Simulation summary

ordered Sn0.125Ge0.75Si0.125 [P3m1], under 0.5 GPa by PBEsol (remark: without LO-TO splitting) => highest Γ-point phonon frequency 362 1/cm
V2W3N5 [P-6m2] by PET-MAD-S 1.6 (machine-learned potential) (remark: without LO-TO splitting) => highest Γ-point phonon frequency 559 1/cm
HgHfF6 [R-3] by PET-MAD-S 1.6 (machine-learned potential) (remark: doubtful: it relaxed to a cell whose proportions differ from the given one's by over 8%; without LO-TO splitting) => highest Γ-point phonon frequency 613 1/cm
In2O3 [C2/m] by PBEsol (remark: without LO-TO splitting) => highest Γ-point phonon frequency 624 1/cm; vs measured: In2O3 (cubic bixbyite, Ia-3): highest zone-centre phonon 628 cm⁻¹ (powder, 300 K, Raman scattering)
SrCaNCl [R-3m] by HSE06 (remark: without LO-TO splitting) => highest Γ-point phonon frequency 490 1/cm
Sn2S3 [P-3m1], cell parameters taken from Sn2Se3 by LDA (remark: without LO-TO splitting) => highest Γ-point phonon frequency 253 1/cm
CeCuOSe [P4/nmm] by MACE-MPA-0 (machine-learned potential) (remark: without LO-TO splitting) => highest Γ-point phonon frequency 364 1/cm
Zn2Y2Cu2As3P [Cm], -2% biaxial strain in the (001) plane by r2SCAN (remark: without LO-TO splitting) => highest Γ-point phonon frequency 292 1/cm
PdAlTe4 [C2/m], -0.8% biaxial strain in the (001) plane by PBEsol (remark: without LO-TO splitting) => highest Γ-point phonon frequency 283 1/cm
Co2NiSi3P6 [C2], +2.4% biaxial strain in the (010) plane, other dimensions held by r2SCAN (remark: without LO-TO splitting) => highest Γ-point phonon frequency 495 1/cm
GeSnS2Se2 [Cm] by r2SCAN+D3(BJ) (remark: without LO-TO splitting) => highest Γ-point phonon frequency 335 1/cm
CsHg4P2As [P4/mmm] by SevenNet-0+D3(BJ) (machine-learned potential) (remark: without LO-TO splitting) => highest Γ-point phonon frequency 221 1/cm
SrCuSn2Si [I4mm], on the lattice of SrPtSn2Si by r2SCAN (remark: without LO-TO splitting) => highest Γ-point phonon frequency 306 1/cm
Cu2CdGeSSe3 [Cm] by PET-MAD-S 1.6 (machine-learned potential) (remark: without LO-TO splitting) => highest Γ-point phonon frequency 317 1/cm
TiVW2 [F-43m] by PET-OMAD-S (machine-learned potential) (remark: without LO-TO splitting) => highest Γ-point phonon frequency 281 1/cm
Pb4MgS5 [R-3m], at 1 GPa by r2SCAN (remark: without LO-TO splitting) => highest Γ-point phonon frequency 289 1/cm
Sn5SiAs6 [Cm] by PET-MAD-S 1.6+D3(BJ) (machine-learned potential) (remark: without LO-TO splitting) => highest Γ-point phonon frequency 391 1/cm
MnP-type WP [Pnma], +4.5% biaxial (001) strain at constant perpendicular cell length by HSE06 (remark: without LO-TO splitting) => highest Γ-point phonon frequency 390 1/cm
WFe3Si2 [P4/mmm], under uniaxial strain of +1.5% in the [100] direction, other dimensions fixed by HSE06 (remark: without LO-TO splitting) => highest Γ-point phonon frequency 467 1/cm
V6Mo [R-3], (0001) in-plane biaxial strain of +1.5% by MACE-MPA-0 (machine-learned potential) (remark: without LO-TO splitting) => highest Γ-point phonon frequency 244 1/cm
W2Co3Al [Cmmm] by PBEsol (remark: without LO-TO splitting) => highest Γ-point phonon frequency 435 1/cm
chalcopyrite CdGeAs2 [I-42d], at 2 GPa by PET-MAD-S 1.6+D3(BJ) (machine-learned potential) (remark: without LO-TO splitting) => highest Γ-point phonon frequency 277 1/cm; vs measured: CdGeAs2 (I-42d) at ambient pressure: highest zone-centre phonon 273.7 cm⁻¹ (room-temperature micro-Raman)
Ni5Al3 [Cmmm], +2% biaxial strain in the (100) plane, other dimensions held by EAM (force field) (remark: without LO-TO splitting) => highest Γ-point phonon frequency 384 1/cm
ordered Sn0.75Si0.25O2 [R-3] by r2SCAN (remark: without LO-TO splitting) => highest Γ-point phonon frequency 732 1/cm